{"formula": "rhombohedral BiFeO3", "sg": "R3c", "case": "+3.6% biaxial strain in the (0001) plane", "lab value": "unstrained BiFeO3 (R3c): volume = 12.47 Å³/atom (295 K, diffraction)", "xc": "MACE-MPA-0 (machine-learned potential)", "volume [Å³ per atom]": 13.8}
{"formula": "In₂AlN₂Sb", "sg": "Imm2", "xc": "AM05", "volume [Å³ per atom]": 19.1}
{"formula": "ordered Zr₀.₅Ti₀.₅O₂", "sg": "C2", "xc": "PBEsol", "volume [Å³ per atom]": 26.1}
{"formula": "Ti₂PtCu", "sg": "P4/mmm", "xc": "PBE", "volume [Å³ per atom]": 15.2}